Calculated properties

vdW-DF-C09 run on La2ZnIrO6 in P21/c finished: density of electronic states g(E) within roughly 0.4 eV on either side of the Fermi level = 0.529 states/eV per atom, spin polarisation near the Fermi level = -26.96 %, largest atomic spin magnetic moment = 0.510 μB; vs experimental value: ordered moment = 0.87 μB (monoclinic double perovskite, for Ir, 1.8 K, neutron powder diffraction)
hybrid DFT (HSE06) run on HfZrN2 in P-6m2, Zr-site W, 1 out of 9 finished: density of electronic states g(E) within roughly 0.4 eV on either side of the Fermi level = 0.214 states/eV per atom
DFT (r2SCAN) run on WMo5Al2 in P-4m2, neutral missing Mo atom (site 1 of 2), 32-atom simulation cell finished: density of electronic states g(E) within roughly 0.4 eV on either side of the Fermi level = 0.494 states/eV per atom
DFT (PBEsol) run on CaRh3Ga2 in P6/mmm, Ga-site Zn, 1 out of 12 finished: density of electronic states g(E) within roughly 0.4 eV on either side of the Fermi level = 0.615 states/eV per atom
DFT (r2SCAN) run on Ca2IrPd3Ga4 in C222 finished: density of electronic states g(E) within roughly 0.4 eV on either side of the Fermi level = 0.402 states/eV per atom
HISS run on MgSc14Hf in P4/mmm finished: density of electronic states g(E) within roughly 0.4 eV on either side of the Fermi level = 1.106 states/eV per atom
r2SCAN+SOC run on W3Mo3Al2 in Pmm2, Al-site In (site 1 of 2), 1 out of 8 finished: density of electronic states g(E) within roughly 0.4 eV on either side of the Fermi level = 0.409 states/eV per atom
HSE12s run on Zr6NO in P-31c, O-site P, 1 out of 4 finished: density of electronic states g(E) within roughly 0.4 eV on either side of the Fermi level = 0.476 states/eV per atom
DFT (r2SCAN) run on TiAuIn2 in P4/mmm, neutral In antisite on the Au site, 32-atom simulation cell finished: density of electronic states g(E) within roughly 0.4 eV on either side of the Fermi level = 0.474 states/eV per atom
HSEsol run on Nb2V3Fe in R-3m finished: density of electronic states g(E) within roughly 0.4 eV on either side of the Fermi level = 0.542 states/eV per atom
DFT (r2SCAN) run on Pt5TlP in P4/mmm, neutral Tl antisite on the Pt site (11-fold site), 28-atom simulation cell finished: density of electronic states g(E) within roughly 0.4 eV on either side of the Fermi level = 0.319 states/eV per atom
DFT (PBEsol) run on SnPtGe in F-43m, Ge-site Al, 1 out of 8 (remark: doubtful) finished: density of electronic states g(E) within roughly 0.4 eV on either side of the Fermi level = 0.349 states/eV per atom
DFT (r2SCAN) run on MnGaAl in Amm2 finished: density of electronic states g(E) within roughly 0.4 eV on either side of the Fermi level = 0.436 states/eV per atom, spin polarisation near the Fermi level = -18.15 %, largest atomic spin magnetic moment = 2.371 μB
DFT (PBEsol) run on MnAl in Pm-3m, Al-site In, 1 out of 16 finished: density of electronic states g(E) within roughly 0.4 eV on either side of the Fermi level = 0.977 states/eV per atom, spin polarisation near the Fermi level = -73.71 %, net spin magnetisation per cell = 29.63 μB, largest atomic spin magnetic moment = 1.866 μB
DFT (PBEsol) run on Ti5V3C2N2 in Cm, O substituting for C (next to 3 Ti and 3 V), 1 in 4 finished: density of electronic states g(E) within roughly 0.4 eV on either side of the Fermi level = 0.636 states/eV per atom
r2SCAN-L run on CaYSe2 in P4/mmm finished: density of electronic states g(E) within roughly 0.4 eV on either side of the Fermi level = 0.319 states/eV per atom
hybrid DFT (HSE06) run on Sc3ZrGa12 in P4/mmm finished: density of electronic states g(E) within roughly 0.4 eV on either side of the Fermi level = 0.306 states/eV per atom
r2SCAN+D3(BJ) run on PtInF6 in C2/m, In-site Sn, 1 out of 4 finished: density of electronic states g(E) within roughly 0.4 eV on either side of the Fermi level = 0.343 states/eV per atom
DFT (PBEsol) run on RuAgO3 in Pmmm, neutral missing O atom (2-fold site), 30-atom simulation cell finished: density of electronic states g(E) within roughly 0.4 eV on either side of the Fermi level = 0.630 states/eV per atom
DFT (PBEsol) run on EuPdP in P63/mmc finished: density of electronic states g(E) within roughly 0.4 eV on either side of the Fermi level = 2.482 states/eV per atom, spin polarisation near the Fermi level = 87.71 %, largest atomic spin magnetic moment = 6.625 μB
DFT (r2SCAN) run on Ta2Mo3CrC6 in P3m1 finished: density of electronic states g(E) within roughly 0.4 eV on either side of the Fermi level = 0.426 states/eV per atom
DFT (r2SCAN) run on V2MoSi in P42/mmc, Hf substituting for V, 1 in 16 (remark: doubtful: the average over energy may be far from the value at the Fermi level itself, and can even change the other way) finished: density of electronic states g(E) within roughly 0.4 eV on either side of the Fermi level = 0.777 states/eV per atom
hybrid DFT (HSE06) run on W5Mo3 in Pmm2, neutral W-on-Mo antisite (next to 4 Mo and 4 W), 32-atom cell finished: density of electronic states g(E) within roughly 0.4 eV on either side of the Fermi level = 0.367 states/eV per atom
AM05 run on WV2O6 in P42/mnm finished: density of electronic states g(E) within roughly 0.4 eV on either side of the Fermi level = 0.580 states/eV per atom, spin polarisation near the Fermi level = 42.28 %, largest atomic spin magnetic moment = 1.418 μB; vs experimental value: ordered moment = 0.9 μB (for V, neutron powder diffraction)
DFT (PBEsol) run on ZrPt6Ag in P4/mmm finished: density of electronic states g(E) within roughly 0.4 eV on either side of the Fermi level = 0.767 states/eV per atom, polycrystalline shear modulus in the Voigt-Reuss-Hill approximation = 87.19 GPa, modulus of elasticity (Hill average) = 233.5 GPa, second-order elastic constant C11 = 326.1 GPa, second-order elastic constant C12 = 200.7 GPa, second-order elastic constant C13 = 199.8 GPa
r2SCAN+rVV10 run on NbW2 in P21/m finished: density of electronic states g(E) within roughly 0.4 eV on either side of the Fermi level = 0.443 states/eV per atom
hybrid DFT (HSE06) run on La2CoPdC in P4/mmm finished: density of electronic states g(E) within roughly 0.4 eV on either side of the Fermi level = 0.386 states/eV per atom, polycrystalline shear modulus in the Voigt-Reuss-Hill approximation = 37.63 GPa, modulus of elasticity (Hill average) = 100.5 GPa, second-order elastic constant C11 = 183.1 GPa, second-order elastic constant C12 = 62.02 GPa, second-order elastic constant C13 = 32.18 GPa
hybrid DFT (HSE06) run on RuTlTeO6 in P312 finished: density of electronic states g(E) within roughly 0.4 eV on either side of the Fermi level = 0.065 states/eV per atom, spin polarisation near the Fermi level = -44.98 %, largest atomic spin magnetic moment = 1.162 μB
DFT (PBEsol) run on SnNi2S3 in P-3m1 finished: density of electronic states g(E) within roughly 0.4 eV on either side of the Fermi level = 0.562 states/eV per atom, spin polarisation near the Fermi level = 1.78 %, polycrystalline shear modulus in the Voigt-Reuss-Hill approximation = 30.61 GPa, modulus of elasticity (Hill average) = 80.16 GPa, second-order elastic constant C11 = 122.1 GPa, second-order elastic constant C12 = 59.56 GPa
HSE06+D3(BJ) run on SnZrNb2S8 in P3m1, neutral S antisite on the Sn site, 48-atom simulation cell finished: density of electronic states g(E) within roughly 0.4 eV on either side of the Fermi level = 0.289 states/eV per atom
TASK run on Ba3Sr3AgZn2 in P31m, neutral B interstitial, 27-atom simulation cell finished: density of electronic states g(E) within roughly 0.4 eV on either side of the Fermi level = 0.953 states/eV per atom
r2SCAN+D3(BJ)+SOC run on Nb2In in P21/m (remark: doubtful: the average over energy may be far from the value at the Fermi level itself, and can even change the other way) finished: density of electronic states g(E) within roughly 0.4 eV on either side of the Fermi level = 0.661 states/eV per atom